First-principles data

anatase-type SnO2, -3% uniaxial deformation along [110] / GGA-PBEsol / volume: 13.7 Å³ per atom [experiment: unstrained SnO2 (P42/mnm): volume 11.91 Å³/atom (diffraction)]
W3MoTe8 (P-6m2), +1.2% uniaxial deformation along [11-20] / GGA-PBE (remark: doubtful) / electron band mass: 0.80 m₀
Ga3AlB2N6 (Cm) / LDA / volume: 12.5 Å³ per atom
TaNbO5 (Pmn2_1), (001) in-plane biaxial strain of +3% / GGA-PBEsol / maximum first-shell bond length around oxygen: 2.193 Å / ε_zz (z normal to the (001) plane): -2.367 %
YBO3 (Pm-3m) / r²SCAN / electron band mass: 0.46 m₀
InAlSe2Te (Cm), -0.75% uniaxial deformation along [100] / PBE+D3(BJ) / maximum first-shell bond length around tellurium: 3.240 Å / avg. transverse strain ε_T: 0.164 %
ilmenite-type MnSnO3, strained +2.25% in shear between [11-20] and [0001] / PBE+U (remark: not the ground state) / largest single-site spin moment (m_max): 4.515 Bohr magnetons
TaGe (P63/mmc) / r²SCAN (remark: doubtful) / N(E_F): 0.841 states/eV per atom / mean Fermi velocity ⟨v_F⟩: 3.913 10⁵ m/s